crystal & space group & lab value & method & V/N [A^3/atom] \\
\hline
ordered LaGe0.5Si0.5 & Amm2, #38 & - & DFT (r2SCAN) & 26.5 \\
HoAl3 intermetallic & R-3m, #166 & volume = 18.98 Å³/atom (diffraction) & DFT (r2SCAN) & 19.0 \\
Ba2RuO5(OH) & Cm & - & DFT (r2SCAN) & 14.3 \\
LaMn2Si2 (lanthanum manganese silicide) & Imma, #74 & LaMn2Si2 (I4/mmm): volume = 17.96 Å³/atom (diffraction) & DFT (r2SCAN) & 18.8 \\
HfTi5Mn4 & P4/mmm & - & DFT (r2SCAN) & 14.9 \\
ScFe4Sn intermetallic & F-43m, #216 & - & DFT (r2SCAN) & 14.9 \\
Na2UTiS4 (sodium uranium titanium sulfide) & P2/m, #10 & - & DFT (r2SCAN) & 21.1 \\
Cr3Rh2N & P4132 & - & DFT (r2SCAN) & 12.2 \\
Ca2Au7Sn & P-4m2 & - & DFT (r2SCAN) & 21.8 \\
MgPd6Au2 & P42/mnm & - & DFT (r2SCAN) & 15.6 \\
DyAgPb & P63mc & - & DFT (r2SCAN) & 24.6 \\
Zn2Ga intermetallic & Fd-3m, #227 & - & DFT (r2SCAN) & 16.0 \\